Calculated properties

According to MACE-MPA-0+D3(BJ) (machine-learned potential), the (100) facet of RbAgO2 in Cmcm, #63 (11.6 Å film) has a surface energy γ of 0.4 J/m².
According to GGA-PBEsol, FeCo4Al3 in P4/mmm, #123 has a v_t (polycrystal) of 3.968 km s⁻¹ and a Debye temperature from elastic wave velocities of 586.9 K.
At the HSE level, Pt3Sn2 in Cmcm, #63 shows a DOS near E_F (about ±0.4 eV) of 0.316 states/eV per atom.
According to GGA-PBEsol, Hf3ZrPt4Al2Bi2 in C2, #5 has a cell volume per atom of 21 Å3/atom.
According to HSE, B4C2SeS in I-4, #82 has a cell volume per atom of 9 Å3/atom.
According to optPBE-vdW, the (010) facet of CoGa2 in Fddd, #70 (4.3 Å film) has a work function of 4.6 eV.
At the SevenNet-l3i5 (machine-learned potential) level, a Cu-on-Au substitution (Cu_Au) (site 3 of 3) in Ca2Au4Ga3Sn in C222, #21 (1 in 12) shows an energy of substitution of 0.6 eV.
According to PET-OMat-S+D3(BJ) (machine-learned potential), Sb substituting for In (next to 2 P and 2 Te) in AgIn3P2Te2 in P-4m2 (1 in 12) has an energy of substitution of 1.6 eV.
At the TM level, the (100) facet of orthorhombic perovskite LuCoO3 (10.8 Å film) (remark: doubtful: it includes the strain energy of another functional's geometry) shows a surface energy γ of 2.0 J/m².
According to DFT-LDA, the neutral I vacancy (V_I) (site 2 of 2) in RbAuI4O12 in C2, #5 (36-atom cell) has a total magnetization of the cell of 1 Bohr magnetons and a largest atomic spin magnetic moment of 0.352 Bohr magnetons.
At the HSE level, Sr5Mg4Zn in P4/mmm, #123 shows a DOS near E_F (about ±0.2 eV) of 0.707 states/eV per atom.
According to PBEsol+DMFT, the (001) facet of ZrNiSi in I4/mmm, #139 (6.5 Å film) has a maximum long-time d-shell magnetic moment in the paramagnetic phase of 0.164 Bohr magnetons, a largest unscreened (instantaneous) d-shell local moment of 1.019 Bohr magnetons and a ratio of the quasiparticle effective mass to the band mass of 1.175.
According to r2SCAN+rVV10, the (10-10) facet of La3CoAl3Si2 in P-62m, #189 (12.2 Å film) has a work function of 2.7 eV.
At the GGA-PBEsol level, an In-on-Al substitution (In_Al) (next to 9 Al and 3 Cu) in Ti4CuAl3 in P3m1, #156 (1 in 12) shows a DOS near E_F (about ±0.4 eV) of 0.885 states/eV per atom.
According to HSE, Ca3Y3AgS8 in R-3m has a computed maximum gap around the Fermi energy of 1.103 eV and a computed energy of the lowest unoccupied state relative to the highest occupied state of 1.103 eV.
At the r²SCAN level, the (001) facet of AuAg in Pmma, #51 (5.0 Å film) shows a DOS near E_F (about ±0.2 eV) of 0.232 states/eV per atom.
At the DFT-LDA level, Cd substituting for Al (3-fold site) in Ba2Sr3Al5Sn in P-6m2 (1 in 20) (remark: doubtful) shows a DOS near E_F (about ±0.4 eV) of 0.433 states/eV per atom.
According to HSE, the (110) surface of Ag2BiSbSe4 in Imma (8.6 Å film) has a computed VBM–CBM gap of 0.7 eV.
According to vdW-DF3-opt1, a Sc-on-Zr substitution (Sc_Zr) (site 1 of 2) in Zr3Ir2NiZn2Ga in Cm, #8 (1 in 9) (remark: doubtful: it includes the strain energy of another functional's geometry) has an energy of substitution of -0.1 eV.
At the SevenNet-l3i5 (machine-learned potential) level, CsAgF3 in I4/mcm shows a cell volume per atom of 19 Å3/atom. Experimentally, it has a volume of 17.94 Å³/atom (diffraction).
At the r²SCAN level, LaPtAuAl2 in P4/nmm, #129 shows a formation energy from the elements of -1.0 eV/atom.
At the r²SCAN level, a Gd-on-Ru substitution (Gd_Ru) in B2 RuAl in Pm-3m, #221 (12.5% Gd) shows a DOS near E_F (about ±0.4 eV) of 0.455 states/eV per atom, a spin polarization P close to the Fermi level of 0.85 %, a total magnetization of the cell of 7.412 Bohr magnetons and a largest atomic spin magnetic moment of 6.877 Bohr magnetons.
According to MS2, an As-on-S substitution (As_S) in ReSSe in I-4m2, #119 (1 in 8) has a computed maximum gap around the Fermi energy of 0.530 eV and a computed energy of the lowest unoccupied state relative to the highest occupied state of 0.000 eV. In experiments on undoped ReSSe (alloy, P-1), the optical gap is 1.39 eV (exciton peak in optical absorption).
At the r²SCAN level, the (110) facet of NbW4Mo5 in P4/mmm, #123 (8.9 Å film) shows a work function of 4.7 eV.